We ran r2SCAN on Ba4H7 (P6_3/mmc) (remark: the magnetic order is undecided) and found that its maximum magnetic moment on an individual atom is 0.04 μ_B, its net magnetization is 0.06 T and its Fermi-level spin polarization magnitude is 35 %.
We ran r2SCAN on Ti2Co3RhIn2 (P-4m2) and found that its maximum magnetic moment on an individual atom is 1.53 μ_B, its net magnetization is 0.00 T, its Fermi-level spin polarization magnitude is 0.00 % and its ferromagnetic stabilization energy relative to the lowest competing magnetic order is -59 meV per magnetic atom.
We ran HSE06 on CaSmNiFeO6 (Pc) (remark: 4f moments left out) and found that its maximum magnetic moment on an individual atom is 2.90 μ_B, its net magnetization is 0.54 T and its ferromagnetic stabilization energy relative to the lowest competing magnetic order is 38 meV per magnetic atom.
When Ti3V10O16 (R-3m) is calculated with r2SCAN+U, the maximum magnetic moment on an individual atom is 2.16 μ_B, the net magnetization is 0.00 T and the ferromagnetic stabilization energy relative to the lowest competing magnetic order is -240 meV per magnetic atom.
When Co8Ni15B6 (Fm-3m) is calculated with r2SCAN, the maximum magnetic moment on an individual atom is 1.32 μ_B, the net magnetization is 0.69 T, the Fermi-level spin polarization magnitude is 45 % and the ferromagnetic stabilization energy relative to the lowest competing magnetic order is 68 meV per magnetic atom.
We ran r2SCAN+rVV10 on VSbP (P2) (remark: the magnetic order is undecided) and found that its maximum magnetic moment on an individual atom is 1.02 μ_B, its net magnetization is 0.06 T, its Fermi-level spin polarization magnitude is 10 % and its ferromagnetic stabilization energy relative to the lowest competing magnetic order is -1 meV per magnetic atom.
When Cu3Co4O7 (P-3m1) is calculated with r2SCAN+U, the maximum magnetic moment on an individual atom is 2.31 μ_B, the net magnetization is 0.00 T and the ferromagnetic stabilization energy relative to the lowest competing magnetic order is -130 meV per magnetic atom.
We ran r2SCAN on CuIrO3 (P2/m) and found that its maximum magnetic moment on an individual atom is 0.56 μ_B, its net magnetization is 0.00 T, its Fermi-level spin polarization magnitude is 1 % and its ferromagnetic stabilization energy relative to the lowest competing magnetic order is -40 meV per magnetic atom.
When SrMn3O4 (I-42m) is calculated with r2SCAN+U (remark: the magnetic order is undecided), the maximum magnetic moment on an individual atom is 4.00 μ_B, the net magnetization is 0.00 T and the ferromagnetic stabilization energy relative to the lowest competing magnetic order is -95 meV per magnetic atom.
When rutile VO2 is calculated with r2SCAN+U, the maximum magnetic moment on an individual atom is 0.93 μ_B, the net magnetization is 0.40 T, the Fermi-level spin polarization magnitude is 100 % and the ferromagnetic stabilization energy relative to the lowest competing magnetic order is 33 meV per magnetic atom.
We ran HSE06 on Sr4CuO5 (Cmcm) and found that its maximum magnetic moment on an individual atom is 0.67 μ_B and its net magnetization is 0.00 T.
We ran r2SCAN on K2Na3B3 (P-4m2) (remark: the magnetic order is undecided) and found that its maximum magnetic moment on an individual atom is 0.11 μ_B, its net magnetization is 0.00 T and its Fermi-level spin polarization magnitude is 1 %.
When V3(PO4)2 (C2/m) is calculated with r2SCAN+U, the maximum magnetic moment on an individual atom is 2.21 μ_B, the net magnetization is 0.00 T and the ferromagnetic stabilization energy relative to the lowest competing magnetic order is -231.8 meV per magnetic atom.
We ran r2SCAN on Fe4Ir3Ga (R-3m) and found that its maximum magnetic moment on an individual atom is 3.25 μ_B, its net magnetization is 1.55 T, its Fermi-level spin polarization magnitude is 56 % and its ferromagnetic stabilization energy relative to the lowest competing magnetic order is 71.5 meV per magnetic atom.
We ran SCAN on MnCr2VTe6 (R-3) and found that its maximum magnetic moment on an individual atom is 4.15 μ_B, its net magnetization is 0.55 T, its Fermi-level spin polarization magnitude is 91 % and its ferromagnetic stabilization energy relative to the lowest competing magnetic order is 47 meV per magnetic atom.
When Ti5Fe3Rh5Sn5 (I-4m2) is calculated with LDA, the maximum magnetic moment on an individual atom is 1.33 μ_B, the net magnetization is 0.00 T, the Fermi-level spin polarization magnitude is 0.00 % and the ferromagnetic stabilization energy relative to the lowest competing magnetic order is -26 meV per magnetic atom.
When Ba2MoS4 (Pnma) is calculated with r2SCAN, the maximum magnetic moment on an individual atom is 1.03 μ_B, the net magnetization is 0.00 T and the ferromagnetic stabilization energy relative to the lowest competing magnetic order is -12 meV per magnetic atom.
When Cu5O4F (P-1) is calculated with HSE06, the maximum magnetic moment on an individual atom is 0.72 μ_B, the net magnetization is 0.00 T and the ferromagnetic stabilization energy relative to the lowest competing magnetic order is -15 meV per magnetic atom.
We ran r2SCAN+rVV10 on Au2CmBr5 (I4/m) and found that its maximum magnetic moment on an individual atom is 6.74 μ_B, its net magnetization is 0.00 T and its ferromagnetic stabilization energy relative to the lowest competing magnetic order is -1 meV per magnetic atom.
When FeNi2Bi (Fm-3m) is calculated with r2SCAN+rVV10, the maximum magnetic moment on an individual atom is 3.15 μ_B, the net magnetization is 0.77 T, the Fermi-level spin polarization magnitude is 45 % and the ferromagnetic stabilization energy relative to the lowest competing magnetic order is 33 meV per magnetic atom.
We ran r2SCAN on KCaGd2Y3O5Cl6 (Cm) and found that its maximum magnetic moment on an individual atom is 6.88 μ_B, its net magnetization is 0.00 T and its ferromagnetic stabilization energy relative to the lowest competing magnetic order is -20.9 meV per magnetic atom.
When GdInO2 (Pmmn) is calculated with r2SCAN, the maximum magnetic moment on an individual atom is 6.85 μ_B, the net magnetization is 0.00 T, the Fermi-level spin polarization magnitude is 0.00 % and the ferromagnetic stabilization energy relative to the lowest competing magnetic order is -8 meV per magnetic atom.
When Ti2FeRh2Sn2 (P-4m2) is calculated with r2SCAN, the maximum magnetic moment on an individual atom is 2.61 μ_B, the net magnetization is 0.00 T, the Fermi-level spin polarization magnitude is 0.00 % and the ferromagnetic stabilization energy relative to the lowest competing magnetic order is -151 meV per magnetic atom.
We ran r2SCAN+U on KFeO2 (I-42d) and found that its maximum magnetic moment on an individual atom is 3.69 μ_B, its net magnetization is 0.00 T and its ferromagnetic stabilization energy relative to the lowest competing magnetic order is -305 meV per magnetic atom. As measured, KFeO2 (Pbca) has an ordered moment of 3.91 μB (for Fe, neutron powder diffraction).